Simulation summary

Within SevenNet-0 (machine-learned potential), Sc3GaO6 [#155] (R32 configuration, 38% heteroatomic pairs) is found to have a cell volume per atom of 11.5 Å³/atom. Within DFT (PBE), Al5NP2As2 [#160] is found to have a cell volume per atom of 19.7 Å³/atom. TiNbAl6 [Cmmm] (-1.5% uniaxial strain along [100]) was studied in optB88-vdW, where its cell volume per atom equals 16.1 Å³/atom. Within DFT-LDA, AuBiZr2O6 [#123] is found to have a cell volume per atom of 13.3 Å³/atom. Within DFT (PBE), PtCoNi2 [R3m] is found to have a cell volume per atom of 12.4 Å³/atom. Within CHGNet 0.3.0 (machine-learned potential), Ag3LiS2 [Ibam] (remark: doubtful: it relaxed to a cell whose proportions differ from the given one's by over 8%) is found to have a cell volume per atom of 21.7 Å³/atom. Within Tersoff (force field), SiO2 [Pccn] is found to have a cell volume per atom of 14.7 Å³/atom. Experimentally, SiO2 (P3121) has a volume of 12.58 Å³/atom (diffraction). Nb3WO8 [#65] (at a pressure of 6 GPa) was studied in r2SCAN meta-GGA, where its cell volume per atom equals 11.4 Å³/atom. MgCdZn2Se4 [#6] was studied in DFT (PBE), where its cell volume per atom equals 25.9 Å³/atom. Within GFN1-xTB (tight binding), ordered Ge0.5Si0.5C [#160] (+0.5% (11-20) biaxial strain) is found to have a cell volume per atom of 11.9 Å³/atom. Within DFT-LDA, ruthenium dioxide [#136] (+2% (001) biaxial strain) is found to have a cell volume per atom of 10.3 Å³/atom. Experimentally, unstrained RuO2 (P42/mnm) has a volume of 10.46 Å³/atom (diffraction). Pb2MoWO8 [#82] (-1% uniaxial strain parallel to [110]) was studied in DFT (PBE), where its cell volume per atom equals 15.7 Å³/atom.